DFT results

HfZrO$_4$ in P$\bar{4}$m2, No. 115
functional: GW (G0W0 from PBE)
calculated band gap: 5.8 eV

GeCO$_4$ in C2, No. 5
functional: PBE
calculated band gap: 2.5 eV

GeBi$_4$Te$_7$ in P$\bar{3}$m1, No. 164
functional: HSE06@PBE
calculated band gap: 0.7 eV
experiment: band gap 0.22 eV (0 K)

HfTi$_3$Si$_4$ in Pmmm, No. 47
functional: SCAN
calculated band gap: 0.0 eV

In2GaAlO6 in R3, +3% biaxial strain in the (0001) plane
functional: RPBE
calculated band gap: 1.4 eV

Li$_4$Cl$_3$Br in C2/m, No. 12, biaxially strained by +2.4% in the (010) plane, cell otherwise fixed
functional: PBEsol
calculated band gap: 5.1 eV

cubic CsCdCl$_3$ in Pm$\bar{3}$m, No. 221, biaxially strained by +3% in the (001) plane, cell otherwise fixed
functional: PBE0@PBE
calculated band gap: 3.7 eV
experiment: unstrained CsCdCl3 (P63/mmc): optical gap 4.75 eV (optical absorption)

Cu2OS in P-6m2, at 10 GPa
functional: r2SCAN
calculated band gap: 0.0 eV